First-principles data

## monoclinic ordered Ta₀.₄Nb₀.₆N [C2]
DFT (r2SCAN) results
length of lattice vector a: 10.56 Å
b lattice parameter: 5.103 Å
lattice parameter c: 4.124 Å
angle between the a and c axes of the conventional cell: 102.6 °

## trigonal Cd₂HgSeTe₂ (11-20) surface [P3m1], t_film = 4.5 Å
DFT (PBEsol) results
IP: 5.36 eV

## CuZnO2 [P3m1]
DFT (r2SCAN) results
enthalpy of formation: -1.06 eV per atom

## trigonal N₃Ti₂Zr (10-10) surface [P-3m1], t_film = 10.6 Å
DFT (PBEsol) results
density of electronic states g(E) within roughly 0.2 eV on either side of the Fermi level: 0.487 states/eV per atom

## orthorhombic O₅V₂ [Pmmn], neutral vanadium vacancy (Vac_V), supercell of 28 atoms
DFT (LDA) results
calculated maximum gap around the Fermi energy: 0.358 eV
calculated ε(lowest unoccupied) − ε(highest occupied): 0.242 eV
measured: undoped O5V2 (Pmmn): band gap = 2.1 eV

## hydrophilite (CaCl₂), (001) slab, t_film = 10.3 Å
DFT (r2SCAN) results
specific surface energy: 0.47 J/m2

## rhombohedral Ni₃S₂ [R32]
MACE-MPA-0 (machine-learned potential) results
cell volume per atom: 13.4 Å³/atom
measured: volume = 13.60 Å³/atom (diffraction)

## double perovskite AgBa₂IO₆, iodine-site tellurium (TeI), 1 out of 4
DFT (PBEsol) results
length of lattice vector a: 8.390 Å
⟨d⟩ from the doped site to its 6 NNs: 1.954 Å
change in average atomic volume: -0.946 %

## monoclinic HfPtS₄ [P2/m], free-standing 2D crystal, 2L
rev-vdW-DF2 results
remark: doubtful: the cells may differ in a second way, such as a distortion that only some of them made, so their differences needn't come from the stated change
IP: 6.35 eV

## tetragonal BaFPZn (100) surface [P4/nmm], t_film = 6.3 Å
DFT (PBE) results
avg. NN distance r_NN: 2.478 Å
film thickness t from the outermost nuclear positions: 4.371 Å
smallest interatomic separation: 2.344 Å

## triclinic AlGa₄InO₁₂Sc₂ [P1]
DFT (PBEsol) results
theoretical density: 5.107 g/cc
avg. NN distance r_NN: 1.879 Å
length of lattice vector a: 6.325 Å
b lattice parameter: 6.453 Å
lattice parameter c: 6.714 Å
Al–neighbour distance averaged over the 4 closest atoms: 1.775 Å

## orthorhombic FeSTe (100) surface [Pmn2₁], t_film = 3.6 Å
AM05 results
remark: doubtful
specific surface energy: 0.81 J/m2

## tetragonal ordered InP₀.₅As₀.₅ [P-4m2], neutral indium self-interstitial (Inᵢ), supercell size: 32 atoms, reference: pure elements
DFT (PBEsol) results
remark: doubtful: it includes the strain energy of another functional's geometry
defect formation enthalpy ΔH_f: 2.29 eV

## monoclinic Mo₂NbTi [C2/m], neutral molybdenum vacancy (VMo), supercell of 32 atoms
DFT (PBE) results
density of electronic states g(E) within roughly 0.4 eV on either side of the Fermi level: 1.098 states/eV per atom

## alpha′-Ag₃In, neutral interstitial oxygen (Oᵢ), supercell of 32 atoms, under silver-rich conditions
DFT (r2SCAN) results
remark: doubtful
defect formation enthalpy ΔH_f: -0.80 eV

## rhombohedral HfN₈PbSi₄ [R3m]
DFT (PBEsol) results
calculated energy band gap: 0.32 eV

## TiMoAl6 [C2/m], (010) surface, 7.6 Å film
DFT (PBE) results
avg. NN distance r_NN: 2.666 Å
film thickness t from the outermost nuclear positions: 5.830 Å
smallest interatomic separation: 2.563 Å

## orthorhombic Ge₅Si (010) surface [Imm2], H-capped slab of thickness 18.2 Å
optB88-vdW results
IP: 4.50 eV

## CSSiZn, film with its surfaces parallel to the (11-20) planes, roughly 8 angstroms thick, using the ordered phase's crystallographic axes, outermost sulfur atoms replaced by tellurium
vdW-DF results
conduction band minimum below the vacuum level: 3.73 eV

## corundum-type O₃Ti₂
DFT (PBE) results
enthalpy of formation: -2.96 eV per atom
measured: formation enthalpy = -1570 kJ/mol (298 K)

## Ag₃Au, film with its surfaces parallel to the (0001) planes, thickness ~10 Å, In replacing the outermost Ag atoms
DFT (PBEsol) results
calculated energy band gap: 0.00 eV

## tetragonal GeO₈SiZr₂ [I-4], neutral silicon self-interstitial (Siᵢ), supercell of 24 atoms
HSE06@PBE results
calculated maximum gap around the Fermi energy: 2.475 eV
calculated ε(lowest unoccupied) − ε(highest occupied): 2.475 eV

## trigonal Ga₂NP (11-20) surface [P3m1], t_film = 5.3 Å
DFT (PBE) results
conduction band minimum below the vacuum level: 4.44 eV

## rhombohedral CHfNTi (11-20) surface [R3m], t_film = 7.8 Å
DFT (PBEsol) results
vacuum work function: 3.38 eV

## tetragonal FH₃Na₄ (110) surface [P4/mmm], t_film = 4.7 Å
HSE06@PBE results
IP: 4.98 eV

## columbite O₂Ti, oxygen-site chlorine (ClO), 1 out of 16
DFT (PBEsol) results
ΔE_sub: 3.74 eV

## AuGa, (001) film, about 13 Å thick, with Zn for the outermost Ga
DFT (PBEsol) results
avg. NN distance r_NN: 2.580 Å
thickness d from the bottommost to the topmost atom: 10.97 Å
nearest-neighbour distance from a substitution site to the rest of the slab: 2.547 Å

## tetragonal AsHSr₂ [P4/mmm]
DFT (PBEsol) results
density of electronic states g(E) within roughly 0.4 eV on either side of the Fermi level: 0.062 states/eV per atom

## rhombohedral AlMgO₈Sc₃Zn [R3m]
rigid-ion Morse (force field) results
cell volume per atom: 11.3 Å³/atom

## InN (10-10) surface, t_film = 12.4 Å
DFT (PBEsol) results
IP: 5.25 eV

## SnSi3 [R3m], (11-20) surface, 6.1 Å film, hydrogen-capped
DFT (PBE) results
conduction band minimum below the vacuum level: 3.38 eV

## Rh2O3 [R-3c]
DFT (LDA) results
calculated energy band gap: 0.64 eV
measured: band gap = 1.4 eV (I)